Task: estimate the DFT-r2SCAN result for Cu2MgSiSe4 [Pmn21].
Answer: V/N 22.0 Å^3/atom
In experiments on Cu2MgSiSe4 (Pmn21), the volume is 21.98 Å³/atom (293 K, diffraction).

Q: What does DFT-r2SCAN give for Li2MgSi [P-6m2, No. 187]?
A: The V/N is 17.3 Å^3/atom.

Task: estimate the DFT-r2SCAN result for ZnHfN2 [P3m1, No. 156].
Answer: V/N 12.1 Å^3/atom

Q: What does r2SCAN+rVV10 give for YHO (yttrium hydride oxide) [Pnma, No. 62]?
A: The V/N is 12.4 Å^3/atom.

Task: estimate the r2SCAN+rVV10 result for RbAlSi2Te6 [P1, No. 1].
Answer: V/N 34.2 Å^3/atom

Task: estimate the DFT-r2SCAN result for LuGaF6 [P4_2/mcm, No. 132].
Answer: V/N 11.4 Å^3/atom

Q: What does r2SCAN+rVV10 give for PtZrSe4 [P-3m1]?
A: The V/N is 24.2 Å^3/atom.

Q: What does r2SCAN+rVV10 give for AsPSe3 [R3m]?
A: The V/N is 22.0 Å^3/atom.

Task: estimate the r2SCAN+rVV10 result for Rb3VO2S2 [Fmm2, No. 42].
Answer: V/N 26.1 Å^3/atom

Q: What does DFT-PBEsol give for RbCl (rubidium chloride) [F-43m, No. 216]?
A: The V/N is 48.3 Å^3/atom.
When RbCl (Fm-3m) is measured, the volume is 35.63 Å³/atom (diffraction).

Task: estimate the DFT-PBEsol result for ordered CaMg0.5Hg0.5 [Fm-3m, No. 225].
Answer: V/N 27.3 Å^3/atom

Task: estimate the DFT-r2SCAN result for Ca3Al4Si4 [Immm].
Answer: V/N 19.9 Å^3/atom

Task: estimate the r2SCAN+rVV10 result for Na2ZnGeO4 [Pc, No. 7].
Answer: V/N 13.1 Å^3/atom
When it is measured, the volume is 13.26 Å³/atom (diffraction).

Q: What does r2SCAN+rVV10 give for SeBr2 (selenium dibromide) [Fdd2, No. 43]?
A: The V/N is 31.2 Å^3/atom.

Q: What does r2SCAN+rVV10 give for CsK2As7P4 [P-1, No. 2]?
A: The V/N is 29.9 Å^3/atom.

Q: What does DFT-r2SCAN give for Mn2Rh4SnSb [R-3m]?
A: The V/N is 15.4 Å^3/atom.

Task: estimate the DFT-HSE06 result for InGeSbO6 [P4_2nm, No. 102].
Answer: V/N 11.1 Å^3/atom

Q: What does DFT-r2SCAN give for Na2ZrTeO6 [R-3, No. 148]?
A: The V/N is 12.0 Å^3/atom.

Q: What does DFT-PBEsol give for BaMgGe2 [Pnma]?
A: The V/N is 25.2 Å^3/atom.

Task: estimate the DFT-r2SCAN result for SnTaNF4 [P4, No. 75].
Answer: V/N 16.2 Å^3/atom

Q: What does DFT-PBE give for BaCa2PtAu3 [Imm2, No. 44]?
A: The V/N is 26.4 Å^3/atom.

Task: estimate the r2SCAN+rVV10 result for cubic double perovskite cesium silver indium bromide.
Answer: V/N 32.9 Å^3/atom

Task: estimate the DFT-r2SCAN result for LaCo2H6 [Cmmm, No. 65].
Answer: V/N 8.5 Å^3/atom

Q: What does r2SCAN+rVV10 give for Cu3Se2 [P-421m]?
A: The V/N is 17.1 Å^3/atom.
In the lab, Cu3Se2 (P-421m) shows a volume of 17.54 Å³/atom (diffraction).

Q: What does DFT-r2SCAN give for KLi2Pd3 [P6/mmm, No. 191]?
A: The V/N is 17.9 Å^3/atom.

Q: What does DFT-r2SCAN give for Sr3InN [Pm-3m, No. 221]?
A: The V/N is 29.5 Å^3/atom.

Task: estimate the DFT-r2SCAN result for beta-lithium orthotantalate.
Answer: V/N 9.3 Å^3/atom
When it is measured, the volume is 9.43 Å³/atom (293 K, diffraction).

Q: What does r2SCAN+rVV10 give for AgCNO [Cmcm, No. 63]?
A: The V/N is 14.3 Å^3/atom.

Q: What does r2SCAN+rVV10 give for K2Ti2O5·2H2O [C2/m, No. 12]?
A: The V/N is 11.8 Å^3/atom.

Q: What does r2SCAN+rVV10 give for Ba3HfS5 [I4/mcm]?
A: The V/N is 28.8 Å^3/atom.

Q: What does DFT-r2SCAN give for Na2TlIrF6 [R3]?
A: The V/N is 14.7 Å^3/atom.

Task: estimate the DFT-r2SCAN result for HgMoO4 (mercury(II) molybdate) [Pmn2_1, No. 31].
Answer: V/N 15.8 Å^3/atom
In the lab, HgMoO4 (C2/c) shows a volume of 13.58 Å³/atom (diffraction).